DFT (PBEsol) run on tetragonal Nb5WMn4(110) surface (space group P4/mmm), 8.7 Å thick film finished: net magnetic moment = 0.22 μB/atom
r2SCAN meta-GGA run on monoclinic Y2Co2Sn (space group P2/m) finished: net magnetic moment = 0.41 μB/atom
optB88-vdW run on orthorhombic WIrCo2 (space group Cmcm) finished: net magnetic moment = 0.16 μB/atom
HSEsol run on RuCo2Al, (110) film, thickness ~8 Å, Pt replacing the outermost Al atoms finished: net magnetic moment = 1.46 μB/atom
r2SCAN meta-GGA run on Ti5WMn4 (space group P4/mmm), (110) surface, 6.3 Å film (remark: doubtful) finished: net magnetic moment = 0.49 μB/atom
HSE06 hybrid DFT run on cubic NbRhCoGa(110) surface (space group F-43m), 10.7 Å thick film finished: net magnetic moment = 0.31 μB/atom
r2SCAN meta-GGA run on cubic ScCoCuIn(110) surface (space group F-43m), 8.8 Å thick film finished: net magnetic moment = 0.26 μB/atom
DFT-LDA run on tetragonal Mn2Hg5(100) surface (space group P4/mbm), 14.6 Å thick film finished: net magnetic moment = 1.11 μB/atom
DFT (PBEsol) run on rhombohedral Co (space group R-3m) finished: net magnetic moment = 1.66 μB/atom; vs measured: Co (P63/mmc): saturation moment per atom 1.72 μB (single crystal, Magnetization curves down to 2.4 K)
r2SCAN+SOC run on Cr3Pd2 (space group I4/mmm), (110) surface, 5.9 Å film (remark: doubtful) finished: net magnetic moment = 1.93 μB/atom
HSE06 hybrid DFT run on orthorhombic Ti2VO4(100) surface (space group Fdd2), 4.7 Å thick film finished: net magnetic moment = 0.14 μB/atom
r2SCAN+rVV10 run on tetragonal Mn2Fe3Pt2Ni3(110) surface (space group P4mm), 7.3 Å thick film (remark: not the ground state) finished: net magnetic moment = 2.07 μB/atom